{"compound": "AuAgCu6In4", "space_group": "No. 156", "method": "mBEEF", "computed Eg [eV]": 0.0}
{"compound": "CaCuFeGe2", "space_group": "No. 119", "method": "vdW-DF-cx", "remark": "not the ground state", "DOS within ~0.2 eV of EF [states/eV per atom]": 0.708, "degree of spin polarisation around EF [%]": -30.11, "largest local spin magnetic moment μ_spin [μ_B]": 1.955}
{"compound": "C3H6NSb", "space_group": "No. 15", "method": "MACE-MPA-0+D3(BJ) (machine-learned potential)", "volume per atom [A^3/atom]": 13, "measured": "volume = 12.48 Å³/atom (173 K, diffraction)"}
{"compound": "MgAg2SiTe4", "space_group": "No. 121", "method": "DFT-r2SCAN", "formation energy per atom [eV atom⁻¹]": -0.3}
{"compound": "Nb3VCrN5", "space_group": "No. 160", "method": "HISS", "volume per atom [A^3/atom]": 10}
{"compound": "Fr2AsOF5", "space_group": "No. 107", "system": "at 1.5 GPa", "method": "r2SCAN+D3(BJ)", "remark": "doubtful", "hole eff. mass (directional harmonic avg.) [m0]": 2.200}
{"compound": "Cs3RbLi2BiAs", "space_group": "No. 156", "method": "r2SCAN+D3(BJ)", "computed direct gap Eg,dir [eV]": 0.344}
{"compound": "Al5N2As2Sb", "space_group": "Cm", "method": "PET-MAD-S 1.6 (machine-learned potential)", "formation energy per atom [eV atom⁻¹]": -0.6}
{"compound": "Y2Mo2O7 pyrochlore", "system": "-1% biaxial strain in the (001) plane", "method": "DFT-PBEsol", "volume per atom [A^3/atom]": 12, "measured": "unstrained Y2Mo2O7 (Fd-3m): volume = 12.17 Å³/atom (diffraction)"}
{"compound": "BNH5F", "space_group": "No. 36", "method": "HSE06+D3", "spectral reflectance at 589 nm [%]": 3.275, "n at 589 nm": 1.442, "k at 589 nm": 0.000, "n at 193 nm": 1.548, "k at 193 nm": 0.000}
{"compound": "TiNb3O8", "space_group": "P-3m1", "method": "rev-vdW-DF2", "DOS within ~0.4 eV of EF [states/eV per atom]": 0.637, "degree of spin polarisation around EF [%]": 47.82, "largest local spin magnetic moment μ_spin [μ_B]": 0.579}
{"compound": "SnPt3S8", "space_group": "No. 12", "system": "+2.4% biaxial strain in the (100) plane, other dimensions held", "method": "r2SCAN+rVV10", "remark": "doubtful", "hole eff. mass (directional harmonic avg.) [m0]": 1.496}
{"compound": "Sn4S6SeTe", "space_group": "No. 160", "system": "+3.6% shear strain between [11-20] and [0001]", "method": "PBE0", "computed Eg [eV]": 1.6}
{"compound": "Mg5Y", "space_group": "P4/mmm", "method": "optPBE-vdW", "formation energy per atom [eV atom⁻¹]": 0.0}
{"compound": "Zn3SeTe2", "space_group": "No. 21", "method": "DFT-PBEsol", "Debye temperature from elastic constants [K]": 255.6}
{"compound": "Al4N3P", "space_group": "No. 8", "method": "DFT-r2SCAN", "computed Eg [eV]": 0.8}
{"compound": "Y2NiPdAs2", "space_group": "Pmc21", "system": "+0.8% uniaxial strain along [010]", "method": "DFT-PBEsol", "DOS within ~0.4 eV of EF [states/eV per atom]": 0.372, "total energy per atom referenced to zero strain [meV atom⁻¹]": 0.338, "uniaxial tensile stress (negative in compression) [GPa]": 0.977}
{"compound": "Si13C", "space_group": "No. 44", "method": "MEAM (force field)", "remark": "without LO-TO splitting", "highest optical phonon frequency at Γ [cm-1]": 762}
{"compound": "InGa2", "space_group": "No. 139", "system": "+2% biaxial strain in the (001) plane", "method": "HSE12s", "DOS within ~0.2 eV of EF [states/eV per atom]": 0.388, "average Fermi velocity [10⁵ m/s]": 14.35}
{"compound": "LiH4PCO3", "space_group": "No. 14", "method": "rVV10", "average electron effective mass [m0]": 0.59}
{"compound": "CoCu6", "space_group": "No. 166", "method": "vdW-DF2", "remark": "doubtful: it includes the strain energy of another functional's geometry", "formation energy per atom [eV atom⁻¹]": 0.1}
{"compound": "MnCo2Pb", "space_group": "No. 225", "system": "+0.75% uniaxial strain along [001]", "method": "MS-B86bl", "magnetic moment [μ_B/atom]": 1.3}
{"compound": "AuAgCo6In4", "space_group": "No. 156", "method": "DFT-PBEsol", "volume per atom [A^3/atom]": 15}
{"compound": "Nb4Al", "space_group": "No. 69", "system": "+0.75% uniaxial strain along [001]", "method": "DFT-r2SCAN", "computed Eg [eV]": 0.0}
{"compound": "Au4In", "space_group": "No. 74", "method": "DFT-r2SCAN", "lattice parameter a [Å]": 4.269, "cell parameter along the b axis [Å]": 5.722, "length of lattice vector c [Å]": 15.21, "theoretical density [g/cm^3]": 16.14, "average nearest-neighbor distance ⟨dNN⟩ [Å]": 2.833}
{"compound": "Sr3MgO4", "space_group": "No. 221", "method": "DFT-r2SCAN", "volume per atom [A^3/atom]": 16}
{"compound": "Sn2Pb3Si3", "space_group": "No. 38", "system": "+1.5% biaxial strain in the (001) plane, other dimensions held", "method": "PET-MAD-S 1.6 (machine-learned potential)", "total energy per atom referenced to zero strain [meV atom⁻¹]": 4.540, "average in-plane stress (tensile positive) [GPa]": 1.499}
{"compound": "Sc2GeO4", "space_group": "No. 227", "system": "at 12 GPa", "method": "BEEF-vdW", "volume per atom [A^3/atom]": 13}
{"compound": "CaCo7O12", "space_group": "No. 204", "method": "PET-OMat-S (machine-learned potential)", "remark": "not the ground state", "polycrystalline longitudinal elastic wave velocity vl [km/s]": 7.040, "transverse sound velocity vt of the polycrystalline aggregate [km/s]": 3.685, "Debye temperature from elastic constants [K]": 585.1}
{"compound": "SrZrN2", "space_group": "I-42d", "system": "at 6 GPa", "method": "DFT-r2SCAN", "hole eff. mass (directional harmonic avg.) [m0]": 0.995}
{"compound": "Sr2Sn2SeS3", "space_group": "No. 139", "method": "PET-MAD-S 1.6 (machine-learned potential)", "volume per atom [A^3/atom]": 27}
{"compound": "CsRbAs2O5", "space_group": "No. 1", "method": "DFT-PBEsol", "volume per atom [A^3/atom]": 19}